{"formula": "Re₂CuAl", "sg": "Pmmm", "xc": "MACE-MPA-0 (machine-learned potential)", "enthalpy of formation [eV per atom]": 0.20}
{"formula": "Sn₃Ge₃N₈", "sg": "R3", "xc": "PET-OMat-S (machine-learned potential)", "bulk modulus B0 [GPa]": 122}
{"formula": "CaNa₂ZrS₄", "sg": "Pc", "case": "in the CaCu₂ZrS₄ lattice", "xc": "HSE", "calculated band gap [eV]": 2.28}
{"formula": "LiMoN₂", "sg": "R3̄m", "xc": "PET-OMAD-S (machine-learned potential)", "volume [A^3/atom]": 9.4}
{"formula": "Ge-IV", "xc": "GGA-PBEsol", "cell parameter a [Å]": 6.949, "ρ_calc [g/cm3]": 5.750, "average nearest-neighbor distance ⟨dNN⟩ [Å]": 2.456, "smallest first-neighbour distance of germanium [Å]": 2.456, "longest Ge bond length in the first coordination shell [Å]": 2.498, "lab value": "a = 6.932 Å, density 5846 kg/m³, or 5.846 g/cm³ (δ, cubic, metastable, decompressed from high pressure)"}
{"formula": "face-centered cubic Mo", "xc": "GGA-PBEsol", "remark": "doubtful: the cell is unstable against strain in DFT", "elastic stiffness coefficient c11 [GPa]": 129.6, "elastic stiffness coefficient c12 [GPa]": 324.5, "elastic stiffness coefficient c44 [GPa]": 1.76}
{"formula": "ScGa4Al3N8", "sg": "Pm", "case": "-1% uniaxial strain along [100]", "xc": "r²SCAN", "volume [A^3/atom]": 11.4}
{"formula": "8H-ZnS", "xc": "SevenNet-0 (machine-learned potential)", "volume [A^3/atom]": 20.3, "lab value": "volume 19.71 Å³/atom (8-layer polytype, diffraction)"}